Simulation summary

Calculations on AlFeCo7Ta3 (P3m1) with SevenNet-0 (machine-learned potential) yield a heat of formation of -0.3 eV atom⁻¹.
Calculations on Co2Pt3Mo3 (Pmm2) ([001]–[100] shear strain: +3%) with r²SCAN yield a calculated electronic band gap of 0.0 eV.
With r²SCAN+rVV10, we obtain for Cu7Ni2 (P-31m) a N(E) within ~0.2 eV of EF of 0.492 states/eV per atom.
Calculations on Fe2SrO6 (P63/mcm) with MACE-MPA-0 (machine-learned potential) (remark: not the ground state) yield a bulk modulus of 75 GPa.
Calculations on Ti2N2Se (P63/mmc) (in the unit cell of Hf2N2Se) with r²SCAN yield an avg. NN distance rNN of 2.189 Å and a mean distance d_avg of the 4 nearest atoms from the Ti site of 2.080 Å.
Calculations on MnCd3S3Se (Amm2) (biaxial ε∥ = -1%, (001) plane) with TASK yield a magnetic moment of 0.6 μB/atom.
With r²SCAN, we obtain for BiSr2AsO2Te3 (Cm) a cell volume per atom of 27 Å^3/atom.
Calculations on In4GaAs3Bi2 (Imm2) with MACE-MPA-0 (machine-learned potential) yield a lowest zone-center optical phonon frequency (negative if imaginary) of -78.71 1/cm.
With MS2, we obtain for alpha-Cr a cell volume per atom of 11 Å^3/atom. Experimentally, it has a volume of 11.99 Å³/atom (diffraction).
Calculations on Al2MoTi3 (P-3m1) with MS-PBEl (remark: doubtful: it includes the strain energy of another functional's geometry) yield a heat of formation of -0.4 eV atom⁻¹.
With GGA-PBEsol, we obtain for Sn3Ge2Si7 (P3m1) (biaxial ε∥ = -2%, (11-20) plane) an energy difference ΔE with respect to the unstrained lattice of 8.729 meV atom⁻¹ and an avg. in-plane stress (+ = tension) of -2.970 GPa.
Calculations on AlLu4Mg3 (P4/mmm) (biaxial ε∥ = +2.4%, (001) plane) with AM05 yield a N(E) within ~0.2 eV of EF of 0.869 states/eV per atom.
With rVV10, we obtain for C5H9NO3S (P1) a harmonic mean of the directional hole effective masses of 3.050 mₑ.
With MGGAC, we obtain for GeH3Cl (Cmc21) (at p = 1 GPa) (remark: doubtful) a harmonic mean of the directional hole effective masses of 1.385 mₑ.
With PBEsol+SOC, we obtain for Ir2CrTe4 (C2/m) a calculated electronic band gap of 0.0 eV.
Calculations on Al4Zr2C5 (R-3m) (+1.5% uniaxial strain along [1-100]) with r²SCAN yield a cell length a of 3.375 Å, a c of 40.91 Å, a ρ of 4.366 g/cm^3, an avg. NN distance rNN of 2.091 Å, a shortest Al nearest-neighbour distance of 1.935 Å and a largest Al–ligand distance in the first coordination shell of 2.157 Å.